Computed values

We ran r2SCAN+rVV10 on Cs2YbI4 (space group Cmce) (no spin) and found that its formation energy per atom is -1.8 eV atom⁻¹. We ran VASP (PBEsol) on Nb-doped WS2 (10^20.6 cm⁻³) grown at 1100 °C with an anion share of 0.4 and found that its log₁₀(p/cm⁻³) is 20.60, its acceptor energy level is 0.110 eV, its log₁₀ solid solubility (cm⁻³) is 20.71 and its supersaturation (μ − μ_sat) is -0.0786 eV. We ran VASP (mBJ) on AlGaAs2 with a thickness of 0.95 µm and a doping concentration of 1 × 10¹⁵ cm⁻³ and found that its V_(BR) is 39.9 V, its electron ionisation threshold energy is 3.13 eV and its drift velocity of electrons at the breakdown electric field is 0.521 10⁷ cm/s. When Pd2CuAg5 (space group #123) is calculated with DFT-r2SCAN, the shear modulus of elasticity is 34 GPa and the Young's modulus is 93 GPa. We ran our DFT code (PBEsol) on Si: the Si(001) surface with 1 C, 1 O and 2 H added, and 1 Si removed, structure 1c7355 and found that its ΔE vs. initial structure is -3.98 eV. When the (210) surface of YbPtZn (space group Pnma) is calculated with DFT-r2SCAN, the specific surface energy is 1.1 J m-2. When Yb2Th3(10-11) (space group #164) is calculated with r2SCAN+rVV10, the specific surface energy is 1.1 J m-2. When Rb20Na6Si6O25 (space group #148) is calculated with a learned potential, on a structure that the potential relaxed and DFT didn't, the MLIP-relaxed volume (no DFT relaxation) is 19.87 Å^3/atom, the ΔEf with both energy and relaxation from an ML potential instead of DFT is -2.172 eV atom⁻¹ and the ΔE_MLIP vs. competing phases (MLIP-relaxed, not DFT-relaxed) is 55 meV per atom. When the (102) surface of Y2RuIn (space group P4/mmm) is calculated with r2SCAN+rVV10 (remark: perhaps lowered by a distortion), the specific surface energy is 1.4 J m-2. We ran DFT-HSE06 on TlCu3Se2 (space group #12) and found that its formation energy per atom is -0.3 eV atom⁻¹. We ran r2SCAN+rVV10 on the (010) surface of NbO2Br (space group Ama2) and found that its ionisation potential from a semi-local functional is 7.42 eV and its χ (semilocal DFT) is 5.52 eV. When Ba2InSbO6 (space group Fm-3m) is calculated with r2SCAN+rVV10, the formation energy per atom is -2.5 eV atom⁻¹. We ran DFT-PBE on Ba3Pb5 (space group #63) and found that its cell volume per atom is 38 Å^3/atom. When it is measured, the volume is 35.91 Å³/atom (diffraction). We ran r2SCAN+rVV10 on the (111) surface of Ra2PdAg (space group Fm-3m) and found that its workfunction is 2.4 eV. When Ho2PtZn (space group #225) is calculated with DFT-r2SCAN, the cell volume per atom is 21 Å^3/atom. We ran HSE (25% exact exchange, 33% in cubic BN) on BP, doped with 10^18 cm⁻³ Be, grown at 1100 °C with anion share 0.35 and 10^−3 bar of hydrogen, annealed at 575 °C and found that its acceptor energy level is 0.0820 eV. We ran PBE bands corrected to HSE06 with PBE electron-phonon scattering, in energy-diffusion and device equations on 6e15 cm-3 doped 2H-GaN of thickness 10 µm and found that its V_(BR) is 1380 V and its peak electric field at breakdown is 1.97 MV/cm. We ran DFT (LDA) on NaSrPd4 (space group #65) and found that its formation energy per atom is -0.3 eV atom⁻¹. When MgCu2-type BaRh2(111) is calculated with DFT-r2SCAN, the specific surface energy is 0.8 J m-2. When LaGaGe (space group I41md) is calculated with DFT-r2SCAN, the cell volume per atom is 23 Å^3/atom. When BaCu2SnSe4 (space group #40) is calculated with DFT-r2SCAN, the density ρ is 5.44 g/cm³, the energy above the lowest-energy combination of other phases is -1 meV per atom and the cohesive energy is 3.77 eV atom⁻¹. As measured, it has a density of 5.555 g/cm³ (orthorhombic, calculated from X-ray cell). When Ru (substrate)/Co2/Pt1 (cap) strained by +0.5% is calculated with DFT-PBEsol, the stored elastic energy (magnetic layer + capping layer) is 1.26 J m-2. When CoB3S3 (space group #36) is calculated with DFT-PBEsol, the formation energy per atom is -0.2 eV atom⁻¹. When LiAc2Rh3(12-32) (space group #166) is calculated with DFT-r2SCAN, the specific surface energy is 1.0 J m-2. We ran r2SCAN solubility by mass action in a pair-diffusion simulation on 20 nm of Si with 4×10²⁰ cm⁻³ P on 1×10¹⁸ cm⁻³ In, after 0.01 s at 1200 °C and found that its active dopant concentration at zero depth is 27.6 10¹⁹ cm⁻³. We ran HSE (32% exact exchange) on Sn in Al36Ga10B2N48 at −1.5% strain and found that its energy referenced to the fully relaxed bulk binaries is 105 meV per cation. When TiV2Ru5Ge2 (space group #127) is calculated with DFT-r2SCAN, the cell volume per atom is 15 Å^3/atom. We ran VASP (mBJ) on 10 µm of 3C-BP, doped to 1e16 cm⁻³ (remark: an upper limit) and found that its log₁₀ tunnelling current density at breakdown is -20 A/cm². We ran DFT-r2SCAN on TaON (space group #198) and found that its net magnetization is 0.0 μ_B/atom. We ran our DFT code (r2SCAN) on beryllium-doped CuGaSe2 with a dopant concentration of 10^16 cm⁻³, grown at 950 °C with anion and copper shares of 0.62 and 1 respectively (remark: in holes, at the solubility limit) and found that its log10 of the maximum achievable doping in cm⁻³ is 21.05. We ran our DFT code (PBE) on the NbC electrode on the HfO2/SiO2 bilayer (2.4 nm/0.7 nm) with 1 aluminum and 2 zirconium atoms at the cap plane, 3 O-plane and 4 contact-plane sites unoccupied, and 2 nitrogen atom(s) at the second plane and found that its transistor threshold voltage VTH is 0.568 V, its log10 gate leakage is -8.28 A/cm², its channel carrier density ns is 1.62 10¹²/cm², its effective workfunction is 4.78 eV and its ideal work of separation is 7.88 J m-2. When GdOCl (space group R-3m) is calculated with r2SCAN+rVV10, the exfoliation energy per unit area is 13.0 meV Å⁻² and the exfoliation energy excluding the vdW contribution is 1.6 meV Å⁻².